Simulation summary

We ran r²SCAN on Cr₃AsO₇ (R3m) and found that its largest on-site spin moment is 2.940 μB. We ran PBE+D3(BJ) on Zr2Pt3S2Se8 (P-3m1) and found that its E_form is -0.82 eV/atom. We ran PBEsol on BaSrZr₂O₆ (barium strontium zirconium oxide) (Amm2) (+3% (100) biaxial strain) and found that its conduction-band effective mass is 0.67 m_0. When BaMnF5 (P212121) is calculated with PBE+U, the net spin moment is 0.57 μ_B/atom. When the Nb-Al compound NbAl (P6̄m2) is calculated with LDA (VWN), the average DOS within approximately ±0.2 eV of the Fermi level is 0.699 states/eV per atom and the average Fermi velocity is 4.718 10⁵ m/s. We ran LDA on Ga4Te2SeS (P3m1) and found that its volume per atom is 25.7 Å³ per atom. We ran RPBE on Cd₂SSe (P4̄m2) (+3% (001) biaxial strain) and found that its E_strain is 6.576 meV atom⁻¹ and its average in-plane normal stress (+ tensile, − compressive) is 1.246 GPa. When Sc₃GaN₄ (scandium gallium nitride) (C2/m) is calculated with PBEsol, the calculated direct band gap is 1.250 eV. We ran PBE on the Ni-Pd compound Ni₃Pd (Pmmn) (remark: doubtful) and found that its average DOS within approximately ±0.2 eV of the Fermi level is 2.027 states/eV per atom. We ran revPBE on 2H-SiC (P63mc) (started as wurtzite) and found that its modulus of rigidity (Hill average) is 188.3 GPa, its isotropic Young's modulus in the Voigt–Reuss–Hill (VRH) scheme is 435.9 GPa, its elastic modulus C11 is 494.0 GPa, its elastic modulus C12 is 98.84 GPa and its elastic modulus C13 is 46.01 GPa. As measured, SiC (phase not stated) has a shear modulus of 192 GPa (ceramic, armour-grade tile, density 3.154 g/cm3, ultrasonic) and a Young's modulus of 470 GPa (293 K). When Fe3Pd2 (P4/mmm) is calculated with SevenNet-l3i5 (machine-learned potential), the lowest optical phonon frequency at Γ (imaginary shown as negative) is 39.69 cm-1. We ran PBEsol on TiVO₄ (titanium vanadium oxide) (I4̄m2) (+1% (110) biaxial strain) and found that its cell length a is 3.743 Å, its lattice parameter c is 9.456 Å, its ρ is 4.083 g/cm3, its average nearest-neighbor distance is 1.913 Å, its shortest V–neighbor distance in the first coordination shell is 1.905 Å and its maximum distance from V to its first-shell neighbors is 1.932 Å. When rhenium (P6₃/mmc) is calculated with PBE, the average DOS within approximately ±0.2 eV of the Fermi level is 0.732 states/eV per atom and the average Fermi velocity is 5.252 10⁵ m/s. When RbCuAlN₂ (rubidium copper aluminum nitride) (P4̄m2) is calculated with PBEsol, the E_form is -0.17 eV/atom. We ran PET-OMAD-S+D3(BJ) (machine-learned potential) on cubic strontium titanate (remark: without LO-TO splitting) and found that its maximum zone-center phonon frequency (no LO-TO splitting) is 543 cm-1. Experiment gives it a highest zone-centre phonon of 544 cm⁻¹ (cubic perovskite, single crystal, 300 K, infrared ellipsometry). We ran PBE on t-tellurium (-2% (0001) biaxial strain) and found that its E_strain is 2.372 meV atom⁻¹ and its average in-plane normal stress (+ tensile, − compressive) is -0.547 GPa.